DFT-r2SCAN predicts that a dilute Cu impurity in Ta<sub>3</sub>V<sub>2</sub>BeSi<sub>3</sub> (P6<sub>3</sub>/mcm) has a change in supercell volume due to one Cu atom of -3.6 Å3.
DFT-HSE06 predicts that HgW4S8 (Amm2) has a theoretical min. direct gap of 1.63 eV and a bandgap calculated with spin–orbit coupling (SOC) of 0.99 eV.
r²SCAN+rVV10 gives the (110) face of LiGaSe<sub>2</sub> (lithium gallium selenide) (Pna2<sub>1</sub>) a surface energy of 0.6 J m-2.
DFT-r2SCAN gives CoVO<sub>4</sub> (Cmcm) a formation energy per atom of -2.0 eV atom⁻¹.
DFT-r2SCAN predicts that Fe2P-type dimanganese phosphide (P-62m) has a bulk modulus B of 111 GPa.
r²SCAN+U gives LaMn<sub>3</sub>Ti<sub>4</sub>O<sub>12</sub> (Im-3) (remark: the magnetic order is undecided) a magnetic moment per atom of 0.8 Bohr magnetons per atom.
DFT-r2SCAN gives GeSi (R-3m) a clamped-ion permittivity ε<sub>∞</sub> computed with the r2SCAN functional of 13.49.
DFT-r2SCAN gives the (20-1) surface of CuVO3 (C2/m) an E<sub>vac</sub> − E<sub>VBM</sub> of 5.7 eV.
DFT-HSE06 gives Ca<sub>3</sub>WO<sub>6</sub> (tricalcium tungstate) (P2<sub>1</sub>/c) a mean atomic volume of 13 Å^3/atom. Experiment gives it a volume of 12.91 Å³/atom (diffraction).
DFT-r2SCAN gives the (011) surface of BaSc2Te4 (P2/m) a surface energy of 0.4 J m-2.
r²SCAN+rVV10 gives KGa2RuO6 (Cmcm) a shear modulus of 34 GPa and a modulus of elasticity in tension of 87 GPa.
r²SCAN+rVV10 predicts that S<sub>4</sub>O<sub>11</sub> (P2<sub>1</sub>) has a depth of the hole polaron level of 2.85 eV and a self-trapping energy E<sub>ST</sub> of a hole of 1.12 eV.
DFT-r2SCAN predicts that ReTc<sub>3</sub> (P6<sub>3</sub>/mmc) has a volumetric mass density of 13.91 g/cc, an E<sub>coh</sub> of 6.58 eV atom⁻¹ and a DOS at the Fermi level of 0.90 per eV per atom.
r²SCAN+rVV10 gives Ag<sub>2</sub>HfI<sub>6</sub> (Fdd2) a shear modulus of 8 GPa and a modulus of elasticity in tension of 22 GPa.
DFT-r2SCAN predicts that Si<sub>8</sub>O<sub>17</sub> (Cmm2) has a mean atomic volume of 18 Å^3/atom.
r²SCAN+rVV10 gives PbSiO4 (I41/amd) a mean atomic volume of 12 Å^3/atom.
r²SCAN+rVV10 predicts that K<sub>2</sub>MgHfTe<sub>4</sub> (P2/m) has a bulk modulus B of 34 GPa.
HSE06, as a correction to r²SCAN gives the K<sub>2</sub>BaO<sub>2</sub> (01-12) surface (P-3m1) a HSE06 ionization potential of 3.24 eV and an E<sub>vac</sub> − E<sub>C</sub> (HSE06) of -0.40 eV.
DFT-HSE06 gives NaGaSb2 (P42/mnm) a theoretical E<sub>gap</sub> of 0.6 eV.
r²SCAN, against HSE06's band edges gives C incorporated on the N sublattice in Zn<sub>6</sub>Ga<sub>11</sub>Al<sub>3</sub>Ge<sub>6</sub>N<sub>26</sub> (P3) a donor energy level below the bottom of the conduction band of 2.61 eV, a dopant acceptor ionization energy E<sub>A</sub> − E<sub>V</sub> of 1.05 eV and a depth ΔE of the deepest defect level from the closer of E<sub>c</sub> and E<sub>v</sub> of 1.05 eV.
r²SCAN+U, scaled to measurement predicts that Li<sub>2</sub>SrBr<sub>4</sub> (P-1) (ion: Mn2+, site: Sr) has a photoluminescence (PL) emission energy of divalent manganese from r2SCAN with a Hubbard U correction of 2.13 eV.
DFT-r2SCAN predicts that the Ag<sub>4</sub>Au<sub>9</sub> (100) surface (Fm-3m) has a surface energy of 1.0 J m-2.
DFT-r2SCAN predicts that the Ru<sub>4</sub>Ta<sub>3</sub>O<sub>14</sub> (100) surface (P4<sub>2</sub>/mnm) has a surface energy of 1.5 J m-2.
DFT-r2SCAN predicts that SrMg<sub>2</sub>P<sub>2</sub> (P-3m1) has a magnetic moment per atom of 0.0 Bohr magnetons per atom.